Computed values

orthorhombic BaIn2Te4 (No. 66); r²SCAN+rVV10; shear modulus μ: 14 GPa; Young's modulus of elasticity: 36 GPa
GeBrF3 (Cmc21), (203) surface; r²SCAN+rVV10; γ_surf: 0.12 J/m2
tetragonal MgAl2Te4 (No. 82); HSE06; theoretical smallest direct band-gap energy Eg,dir: 2.98 eV
ullmannite-type IrSbSe (P213); HSE06; theoretical bandgap: 1.92 eV
YAM (Y4Al2O9); r2SCAN; volume per atom: 13.6 Å3/atom [measured: volume 13.60 Å³/atom (293 K, diffraction)]
tetragonal FeIrO4 (No. 109); r²SCAN+U; shear modulus μ: 89 GPa; Young's modulus of elasticity: 236 GPa
Hg2Ge2Sb3P (C2); r²SCAN+rVV10 (remark: without scattering by electrons; metallic, and in good metals electrons carry most of the heat; the lattice part leaves out scattering by electrons, so may be too high); κ_lat along the a axis at 300 K from the phonon Boltzmann equation in r2SCAN: 0.72 W/(m K); b-axis κl at T = 300 K obtained by solving the BTE with the r²SCAN functional: 0.81 W/(m K); c-axis phonon thermal conductivity κph at T = 300 K (Boltzmann transport equation, r²SCAN meta-GGA): 0.79 W/(m K); average lattice thermal conductivity κL at 300 K without isotope scattering (Boltzmann transport equation, r2SCAN): 0.76 W/(m K); lattice contribution to the thermal conductivity at 300 K, maximized over direction (Boltzmann equation, r2SCAN functional): 0.81 W/(m K)
tetragonal SrAg2Au4(211) surface (No. 139); r2SCAN; electron work function: 4.02 eV
rhombohedral InGaAsP(11-20) surface (No. 160); r2SCAN; γ_surf: 0.69 J/m2
hexagonal Hf4GeN3 (No. 194); r2SCAN; density: 12.88 g/cm3; energy above the convex hull of competing phases: 79 meV per atom; E_coh per atom: 7.05 eV per atom; density of states at the Fermi level: 0.31 per eV per atom
beta-Si3N4; r2SCAN; electron DOS mass: 0.76 m₀; hole density-of-states effective mass: 1.76 m₀; minimum energy separation to the next conduction band for states near the CBM: 0.21 eV; m*e along the lightest axis: 0.22 m₀; m*e along the heaviest axis: 1.48 m₀; abs(Ec↑ − Ec↓): 0.00 eV [measured: Si3N4 (amorphous): electron mass 0.5 m_e (film, approximate value)]
triclinic Na4Fe(As3O9)2·4H2O (No. 2); r²SCAN+U (remark: the magnetic order is undecided); maximum magnetic moment on an individual atom: 3.47 μ_B; magnetisation μ0M: 0.10 T; energy gain of the FM state over the most stable alternative spin configuration: 0.0 meV per magnetic atom
tetragonal GeS2 (No. 122); r2SCAN; volume per atom: 24.2 Å3/atom [measured: volume 22.88 Å³/atom (diffraction)]
hexagonal Fe3GaGe2(0001) surface (No. 191); r2SCAN; γ_surf: 1.55 J/m2
triclinic AuSCl (No. 2); HSE06+D3; magnetization M: 0.00 μB per atom
tetragonal Ag2BeSiSe4(103) surface (No. 82); r2SCAN; γ_surf: 0.45 J/m2
monoclinic Ag2SO3 (No. 14); r2SCAN; volume per atom: 14.6 Å3/atom [measured: volume 14.69 Å³/atom (diffraction)]
V2Al3 (P4/m), spin-orbit: if heavy; r²SCAN with the coupling to phonons; Sommerfeld coefficient γ (r2SCAN, SOC-corrected where applicable): 12.13 mJ/(mol K²)
tetragonal Mn4RuGa5(310) surface (No. 83); r2SCAN; γ_surf: 1.35 J/m2
orthorhombic AgInSeS (No. 24); Boltzmann equation in the hybrid HSE06; relative coherence contribution to the lattice thermal conductivity at 300 K (BTE, HSE06): 7.69 %; HSE06 anisotropy ratio (max/min) of the lattice thermal conductivity at 300 K: 1.37; HSE06 lattice thermal conductivity along the least conductive direction at 300 K: 1.08 W/(m K); HSE06 average phonon linewidth-to-frequency ratio at 300 K: 3.9 %; orientationally averaged κph at T = 300 K from the BTE with HSE06 force constants: 1.34 W/(m K)
tetragonal HgThV2O8 (No. 119); r2SCAN; lattice contribution to the thermal conductivity at 300 K, maximized over direction (Boltzmann equation, r2SCAN functional): 1.76 W/(m K); κL(isotopically pure)/κL(natural) − 1 (r2SCAN, 300 K): 0.1 %
rhombohedral Fe8Al3 (No. 166); r2SCAN; magnetization M: 1.77 μB per atom
hexagonal HfCrB4 (No. 191); r2SCAN; maximum magnetic moment on an individual atom: 2.14 μ_B; magnetisation μ0M: 0.46 T; magnitude of the spin polarisation P at the Fermi energy: 57 %; energy gain of the FM state over the most stable alternative spin configuration: 34 meV per magnetic atom
tetragonal SmAgSe2 (No. 113); r2SCAN (remark: 4f moments left out); magnetization M: 0.00 μB per atom
MgHg2Cd2Te5 (I-4m2); r²SCAN+rVV10; lattice contribution to the thermal conductivity at 300 K, maximized over direction (Boltzmann equation, r2SCAN functional): 0.75 W/(m K)
bridgmanite (MgSiO3) (No. 62); r2SCAN; theoretical bandgap: 6.88 eV [measured: MgSiO3 (enstatite, Pbca): band gap 8.8 eV (300 K, normal-incidence specular reflectance)]
orthorhombic Zn2PtO4 (No. 74); HSE06; theoretical bandgap: 2.34 eV
orthorhombic HfGe2 (No. 63); Ziman's formula (on r²SCAN's electron-phonon coupling, with PBEsol's spin-orbit correction); (1/ρ)(dρ/dT) of the phonon-limited resistivity at 300 K in r2SCAN with any SOC correction: 0.361 % per K
rhombohedral NiCu6Zn12 (No. 148); r²SCAN+rVV10; formation energy: -0.11 eV per atom
monoclinic Li2Al2CrSbO8 (No. 8); r²SCAN+U; bulk modulus B: 172 GPa
RuRh2 (I4/mmm); r²SCAN+rVV10; intermediate principal plasma energy normalized to the largest: 1; solar absorptance αs (flat surface): 18 %; T_vis (daylight, 10 nm thick film): 8 %; LSPR quality factor −ε′/ε″ (λ = 1550 nm): 0.93; reflectivity R(λ = 1550 nm): 90 %; polarised reflectance contrast ΔR at 1550 nm: 2 points
orthorhombic In2AlN3 (No. 36); G0W0 with spin-orbit coupling; theoretical bandgap: 2.20 eV